DFT results

Ba$_{2}$SrPbHf$_{4}$O$_{12}$ in I4/mmm, No. 139 was studied in r2SCAN meta-GGA (remark: doubtful), where its directional harmonic mean hole mass ⟨1/m$_{h}$*⟩⁻¹ equals 1.370 mₑ.

A-type Y$_{2}$O$_{3}$ in P$\bar{3}$m1, No. 164 was studied in DFT (PBE), where its cell length a equals 3.670 Å, its lattice constant c equals 5.898 Å, its ρ equals 5.451 g/cm^3, its mean nearest-neighbour (NN) spacing equals 2.280 Å and its closest atom–atom distance equals 2.205 Å. Experiment gives Y2O3 (bcc, Ia-3) a density of 5.03 g/cm³.

A (0001) film of Al$_{2}$O$_{3}$ (thickness ~9 Å, Ga replacing the outermost Al atoms) was studied in DFT (PBEsol), where its mean nearest-neighbour (NN) spacing equals 1.821 Å, its height difference Δz between the highest and lowest atoms equals 6.894 Å and its separation between a replacement atom and the closest atom in the rest of the thin film equals 1.764 Å.

Within DFT (PBEsol), the (100) surface of C54-TiSi$_{2}$ (4.8 Å thick film) is found to have a surface energy per unit area of 2.21 J/m².

Within EAM (force field), the (11$\bar{2}$0) surface of PdAg$_{3}$ in P$\bar{6}$m2, No. 187 (7.1 Å thick film) is found to have a surface energy per unit area of 1.21 J/m².

ordered Sn$_{0.5}$Ge$_{0.5}$O$_{2}$ in Pmn2$_{1}$, No. 31 was studied in rigid-ion Morse (force field), where its atomic volume equals 10.6 Å³/atom.

The (110) surface of Na$_{2}$Mg$_{2}$SbAs in Pmma, No. 51 (9.0 Å thick film) was studied in DFT-LDA (remark: doubtful: it includes the strain energy of another functional's geometry), where its surface energy per unit area equals 0.61 J/m².

defect pyrochlore CsW$_{2}$O$_{6}$ was studied in DFT (PBE), where its average DOS within approximately ±0.4 eV of the Fermi level equals 0.500 states/eV per atom.

Within DFT (PBE), the (11$\bar{2}$0) surface of LaNi$_{2}$Si in R$\bar{3}$m, No. 166 (6.0 Å thick film) is found to have an average DOS within approximately ±0.2 eV of the Fermi level of 1.017 states/eV per atom.

Indium-site lead in AuInSeTe in R3m, No. 160 (1 in every 7 substituted) was studied in DFT (PBE), where its cell length a equals 4.543 Å, its lattice constant c equals 22.02 Å, its ⟨d$_{NN}$⟩ (dopant site, 4-fold coordination) equals 3.067 Å and its atomic volume change ΔΩ/Ω$_{0}$ equals 1.218 %.

Within DFT (PBEsol), the (11$\bar{2}$0) surface of CuPt-ordered InP$_{0.5}$As$_{0.5}$ in R3m, No. 160 (8.5 Å thick film) is found to have a mean nearest-neighbour (NN) spacing of 2.547 Å, a height difference between the highest and lowest nuclei in the film of 7.079 Å and a closest atom–atom distance of 2.518 Å.

The neutral oxygen vacancy (next to 1 Cd and 3 Ga) in MgCdGa$_{4}$O$_{8}$ in F$\bar{4}$3m, No. 216 (relative to the pure elements, supercell of 28 atoms) was studied in PBE+D3(BJ) (remark: doubtful: it includes the strain energy of another functional's geometry), where its defect formation energy equals 3.92 eV.

Within PET-OMat-S (machine-learned potential), Hf$_{2}$ZrSi$_{3}$N$_{8}$ in P1, No. 1 is found to have an atomic volume of 11.9 Å³/atom.

NiAs-type ZrTe in P6$_{3}$/mmc, No. 194 was studied in DFT (PBE), where its atomic volume equals 24.1 Å³/atom. In the lab, it shows a volume of 22.75 Å³/atom (diffraction).

HfWO$_{5}$ in Pm, No. 6 was studied in DFT (PBEsol) (remark: doubtful: the average over energy may be far from the value at the Fermi level itself, and can even change the other way), where its average DOS within approximately ±0.4 eV of the Fermi level equals 0.024 states/eV per atom.

Within HSE06 hybrid DFT, a sheet of GaTe is found to have a calculated maximum bandgap in the neighbourhood of the Fermi energy of 2.128 eV and a calculated ε(lowest unoccupied) − ε(highest occupied) of 2.128 eV.